1. Tc5CoIr2 (Amm2, No. 38), neutral cobalt monovacancy (V_Co), under cobalt-rich conditions: DFT-r2SCAN E_f 2.4 eV
2. PbS3 (P-421m): rev-vdW-DF2 volume per atom 22 Å³/atom
3. Ba2ZnAlF9 (Pnma, No. 62), neutral zinc monovacancy (V_Zn): DFT-r2SCAN M_tot(with vacancy) − M_tot(pristine) 2 Bohr magnetons
4. MgHfSi2O7 (Imma): DFT-r2SCAN K0 264 GPa
5. Mg3Ni2(0001) surface (P-3m1, No. 164), without spin polarization: DFT-r2SCAN surface energy per unit area 0.9 J/m²
6. Zr2SiPSe2 (P-4m2, No. 115): DFT-r2SCAN K0 45 GPa
7. (As4S6)(S8)3 (P1, No. 1): r2SCAN+D4 theoretical band gap 2.5 eV
8. LaSn22SbO48 (Cmm2, No. 35): a learned potential, harmonic, on a structure that the potential relaxed and DFT didn't MLIP-predicted lowest ω_opt(Γ) (< 0 if imaginary) -52 cm⁻¹, highest Γ-point phonon frequency without LO-TO splitting (machine-learning potential) 818 cm⁻¹, lowest phonon frequency at cell-doubling wavevectors from a machine-learning potential (negative if imaginary) -54 cm⁻¹, MLIP minimum phonon frequency ω_min (negative if imaginary, otherwise 0) -54 cm⁻¹, highest phonon frequency from a machine-learned interatomic potential 822 cm⁻¹
9. La3Nb4C7 (Immm): DFT-r2SCAN magnetic moment per atom 0.0 Bohr magnetons per atom
10. CaNdAlO4 (Cmmm, No. 65): DFT-HSE06 formation energy per atom -3.3 eV atom⁻¹
11. Na2USiO6 (P42/m): DFT-r2SCAN volume per atom 13 Å³/atom; vs experiment: Na2USiO6 (I41/acd): volume 13.52 Å³/atom (diffraction)
12. Mg14Pt16Tl3 (P4/mmm, No. 123): DFT-r2SCAN volume per atom 17 Å³/atom